Calculated properties

Task: estimate the rev-vdW-DF2 result for an ultrathin sheet of monoclinic BiSnSbTe4 in #12 (thickness 1 layer).
Answer: EA 4.5 eV

Task: estimate the DFT-PBE result for a neutral O-site vacancy (V_{O}) (site 1 of 8) in monoclinic ordered Hf0.25Zr0.25Ti0.5O2 in #6 (periodic cell with 24 atoms).
Answer: mean outward NN displacement Δr around the defect -0.023 Å and max. displacement of host atoms 0.162 Å

Q: What does DFT-PBEsol give for monoclinic ordered Hg0.25Zn0.75S in #6 (biaxial ε∥ = +2% in (010) ∥ {11-20}_hex of the parent lattice)?
A: The length of lattice vector a is 6.490 Å, the cell length b is 3.784 Å and the unit cell dimension c is 6.861 Å.

Q: What does RPBE give for the (110) surface of CuCoAl2 in P4/mmm (4.0 Å film)?
A: The D(E) averaged from about 0.2 eV below to about 0.2 eV above EF is 0.832 states/eV per atom.

Q: What does DFT-PBE give for AlBN2 in Cm?
A: The V/N is 9 A^3/atom.

Task: estimate the DFT-PBE result for theta-Al2O3 in #12.
Answer: V/N 10 A^3/atom
Experiment gives it a volume of 9.37 Å³/atom (diffraction).

Q: What does DFT-PBE give for a slab model of the (110) surface of Ge2N2O (roughly 9 Å in thickness, outermost N sites occupied by As)?
A: The nearest-neighbor distance averaged over all atoms is 1.887 Å, the thickness excluding van der Waals radii is 9.237 Å and the substituent–host nearest-neighbor distance in the film is 2.439 Å.

Q: What does PET-OMAD-S (machine-learned potential) give for trigonal Si2CGe in #156?
A: The V/N is 15 A^3/atom.

Task: estimate the DFT-PBEsol result for thortveitite-type In2Ge2O7(110) (slab thickness = 16.0 Å).
Answer: ionization energy 7.4 eV

Task: estimate the DFT (LDA) result for a neutral Pb-on-Te antisite in PbCdTe2 in R-3m (28-atom cell).
Answer: D(E) averaged from about 0.4 eV below to about 0.4 eV above EF 0.264 states/eV per atom

Task: estimate the DFT-r2SCAN result for rhombohedral ordered Ga0.5Al0.5As0.25Sb0.75 in #160.
Answer: V/N 27 A^3/atom

Q: What does DFT-r2SCAN give for a neutral Se-on-Na antisite defect (Se_{Na}) in orthorhombic Na2SeO4 in #70 (periodic cell with 28 atoms)?
A: The mean outward NN displacement Δr around the defect is 0.174 Å and the max. displacement of host atoms is 0.433 Å.